DFT results

HfV2O7 (space group Pa-3) was studied in r²SCAN+U, where its shear modulus equals 34 GPa and its Young's modulus equals 89 GPa. Measurements on HfV2O7 (Pa-3) find a Young's modulus of 73 GPa (film, nanoindentation).
Within r2SCAN, Au3Ti6N4 (space group P3m1) is found to have a shear modulus of 82 GPa and a Young's modulus of 215 GPa.
spinel magnesium indium oxide was studied in r2SCAN, where its shear modulus equals 65 GPa and its Young's modulus equals 170 GPa.
Within r2SCAN, cubic GaZn3Ir4 (space group Im-3m, #229) is found to have a shear modulus of 106 GPa and a Young's modulus of 278 GPa.
Within r²SCAN+D4, Mo7S13 (space group Pmn21) is found to have a shear modulus of 31 GPa and a Young's modulus of 76 GPa.
tetragonal Al7GaRu5 (space group I4mm, #107) was studied in r2SCAN, where its shear modulus equals 116 GPa and its Young's modulus equals 289 GPa.
cubic PdMgTe (space group F-43m, #216) was studied in PBEsol, where its shear modulus equals 26 GPa and its Young's modulus equals 72 GPa.
CuGa (space group P-6m2) was studied in PBEsol, where its shear modulus equals 40 GPa and its Young's modulus equals 107 GPa.